Ba3SnTi2O9 (Cmmm) | revTPSS | calculated band gap: 2.41 eV
CdHgS2 (R-3m) | DFT (PBE) | calculated band gap: 0.00 eV
ZrOs2 (P63/mmc), +2.4% biaxial strain in the (0001) plane, other dimensions held | DFT (PBEsol) | calculated band gap: 0.00 eV [experiment: unstrained ZrOs2 (P63/mmc): band gap = 0 eV (a metal, no gap)]
scheelite-type ZrSiO4, under biaxial strain of -0.5% in the (001) plane | HSE06@PBE | calculated band gap: 6.34 eV [experiment: unstrained ZrSiO4 (body-centred tetragonal, I41/amd): band gap = 6.5 eV (approximate experimental value)]
wurtzite InN (P63mc) | LDA+SOC | calculated band gap: 0.00 eV [experiment: band gap = 0.7 eV (photoluminescence)]
GaAl2Sb3 (Imm2), +0.75% axial strain in the [010] direction | HSE06@PBE | calculated band gap: 1.32 eV
ordered Ge0.5Si0.5O2 (Cmmm) | HSE06@PBE | calculated band gap: 5.05 eV
CdGaS2Cl (P2/m) | revPBE | calculated band gap: 0.78 eV